Calculated properties

formula  symmetry  case  method  remark  result  observed
ordered GaSe₀.₇₅S₀.₂₅  No. 186  -  DFT (LDA)  -  CBM effective mass 0.13 m_e  -
Ta3Co2Ga3  P-62m  -  DFT (PBEsol)  -  ΔHf -0.25 eV atom⁻¹  -
niobium hafnium platinum selenide NbHfPt₂Se₈  No. 12  -  rVV10  -  min. optical phonon freq. at Γ (imag. as negative) 25.63 cm^-1  -
Sn₂Zn₃S₃Se₂  No. 160  -  vdW-DF-cx  doubtful: it includes the strain energy of another functional's geometry  ΔHf -0.58 eV atom⁻¹  -
Au-Pd-In compound AuPd₄In  No. 65  -  vdW-DF-cx  -  density of electronic states g(E) within roughly 0.2 eV on either side of the Fermi level 0.411 states/eV per atom  -
strontium nitride chloride (Sr₂NCl)  No. 166  on the lattice of Ca2NCl  DFT (PBEsol)  -  min. optical phonon freq. at Γ (imag. as negative) 143.7 cm^-1  -
calcium magnesium zinc selenide CaMgZn₂Se₄  No. 6  -  MACE-MPA-0 (machine-learned potential)  -  average volume per atom 27.3 A^3/atom  -
Co-Pd-Cu compound Co₂PdCu₂  No. 12  spins up-up-down  DFT (r2SCAN)  -  theoretical band gap 0.00 eV  -
Pb2PtO2F2  I4/mmm  -  rVV10  -  density of electronic states g(E) within roughly 0.2 eV on either side of the Fermi level 0.395 states/eV per atom  -
Au-Cu-In compound Au₇Cu₂In₂  No. 71  +3% biaxial strain in the (001) plane  DFT (PBEsol)  -  density of electronic states g(E) within roughly 0.4 eV on either side of the Fermi level 0.319 states/eV per atom; strain-induced change in total energy 11.81 meV atom⁻¹; mean in-plane normal stress in the tension-positive convention 3.122 GPa  -
scandium tantalum iron germanide ScTaFeGe₂  No. 12  -  HSE03  -  average volume per atom 15.6 A^3/atom  -
Pt₄GeTe₅  No. 166  +1.2% biaxial strain in the (11-20) plane  DFT (PBEsol)  -  density of electronic states g(E) within roughly 0.2 eV on either side of the Fermi level 0.477 states/eV per atom; strain-induced change in total energy 3.065 meV atom⁻¹; mean in-plane normal stress in the tension-positive convention 1.842 GPa  -
L12 PtNi₃  No. 221  -1% biaxial strain in the (111) plane  TM  doubtful  net magnetic moment μ 0.64 μB per atom  unstrained PtNi3 (Cu3Au type, Pm-3m): saturation moment per atom = 0.415 μB (0 K, ordered state)
Ti4CuNi  P4/mmm  at 2 GPa  EAM (force field)  doubtful: it relaxed to a cell whose proportions differ from the given one's by over 8%  average volume per atom 15.3 A^3/atom  -
barium tin oxide Ba₃SnO₅  No. 215  -  evGW0@r²SCAN  -  theoretical band gap 2.92 eV  -
lanthanum tungsten oxide LaWO₄  No. 88  -  DFT (PBEsol)  doubtful: a missing or small moment may come from starting with too little spin, or none  ΔHf -2.66 eV atom⁻¹  -
potassium rubidium uranium oxide KRbU₂O₆  No. 225  +3% uniaxial strain along [111]  PBEsol+SOC  -  net magnetic moment μ 0.15 μB per atom  -
potassium rhodium fluoride KRhF₆  No. 148  -  DFT (r2SCAN)  -  unit-cell edge length a 7.373 angstrom; cell length c 7.200 angstrom; ρ_calc 3.763 g/cc; mean NN distance 1.991 angstrom; minimum first-shell distance around K 2.816 angstrom; first-shell K bond distance (max.) 2.932 angstrom  a = 7.406, c = 7.271 Å (single crystal, 158 K, single-crystal XRD)
AgSbS2  R-3m  -  DFT (r2SCAN)  -  ρ_calc 5.750 g/cc; mean NN distance 2.767 angstrom; unit-cell edge length a 3.944 angstrom; cell length c 18.89 angstrom; d_min(Ag–any atom) 2.767 angstrom  AgSbS2 (miargyrite, C2/c): density = 5.36 g/cm³
HfTaCN  P3m1  -  DFT (PBEsol)  -  ΔHf -0.79 eV atom⁻¹  -
InAl3BAs5  R3m  -  GFN1-xTB (tight binding)  -  average volume per atom 20.7 A^3/atom  -
strontium lanthanum silver silicide SrLaAg₂Si₂  No. 51  -  SevenNet-l3i5 (machine-learned potential)  doubtful: it relaxed to a cell whose proportions differ from the given one's by over 8%  average volume per atom 24.3 A^3/atom  -
Sc2InB2N5  R3m  at 1.5 GPa  DFT (r2SCAN)  -  unit-cell edge length a 2.843 angstrom; cell length c 49.82 angstrom; ρ_calc 4.235 g/cc; mean NN distance 1.938 angstrom  -
lead mercury selenide Pb₅HgSe₆  No. 12  -  vdW-DF  doubtful: it includes the strain energy of another functional's geometry  ΔHf -0.54 eV atom⁻¹  -